Calculations on AlB3N4 (R3m) (at 1.5 gigapascals) with DFT (PBE) (remark: doubtful) yield a hole effective mass m_h* harmonically averaged over directions of 0.910 mₑ.

With GFN1-xTB (tight binding), we obtain for GeSi (P3m1) (-1% [1-100] uniaxial strain) (remark: without LO-TO splitting) an ω_max(Γ) of 388 1/cm. Experimentally, Si0.5Ge0.5 (diamond-type random alloy, Fd-3m) has a highest zone-centre phonon of 490 cm⁻¹ (film, 300 K, Raman scattering).

Calculations on CaF2-type CoSi2 with r2SCAN meta-GGA yield a bulk elastic modulus of 199 GPa. In the lab, CoSi2 (Fm-3m) shows a bulk modulus of 158 GPa (298 K, 660 A film on Si(100), from fitted C11 and C12, Brillouin scattering).

Calculations on marcasite FeS2 with r²SCAN+SOC yield an average volume per atom of 13.5 Å3/atom. When it is measured, the volume is 13.61 Å³/atom (diffraction).

With DFT (PBEsol), we obtain for TiNb2N3 (C2/m) an average volume per atom of 10.1 Å3/atom.

Calculations on a sheet of Bi2Te2Se (+0.8% biaxial strain in its plane) with DFT (PBEsol) yield a valence band maximum below the vacuum level of 5.51 eV.

Calculations on a sheet of Mo3Se5S (+0.75% biaxial strain in its plane) with Stillinger-Weber (force field) yield an E(ε) − E(0) of 1.425 meV/atom and an avg. in-plane σ_2D (tension > 0) of 0.963 N/m.

With DFT (PBEsol), we obtain for O3-LiNiO2 (biaxial ε_∥ = +3.6%, (0001) plane) an average volume per atom of 8.6 Å3/atom.

With DFT (PBEsol), we obtain for AlGaInSb3 (P3m1) a lowest Γ-point phonon frequency excluding acoustic modes (imaginary reported as negative) of 32.98 1/cm.

Calculations on a sheet of Sb2Te2Se with HSE06@PBE yield a calculated band-gap energy of 1.32 eV.

With DFT (PBEsol), we obtain for a two-dimensional crystal of Mo2SeTe3 (+1% in-plane uniaxial strain perpendicular to the shortest lattice vector) (remark: doubtful) an E_vac − E_CBM of 3.69 eV.

With SevenNet-l3i5 (machine-learned potential), we obtain for GeO6SiSn (P2) (remark: without LO-TO splitting) an ω_max(Γ) of 1060 1/cm.

With r2SCAN meta-GGA, we obtain for C5Ge2Si4Sn3 (Cm) (at 1.5 gigapascals) a longest center-to-vertex distance in the Si coordination polyhedron of 1.991 Å and a ΔV/V_0 of -1.352 %.

With GW (G0W0@PBEsol), we obtain for rutile O2Ti (P42/mnm) (biaxial ε_∥ = -1%, (001) plane) a calculated E_g (direct) of 3.272 eV. Experiment gives unstrained O2Ti (rutile, P42/mnm) a smallest direct gap of 3.2 eV.

With r2SCAN meta-GGA, we obtain for GeO8Si2Sn (C2) (+0.8% [100] uniaxial strain) a longest center-to-vertex distance in the Si coordination polyhedron of 1.627 Å.

With SCAN, we obtain for HfMgO3 (R3c) a calculated band-gap energy of 5.75 eV.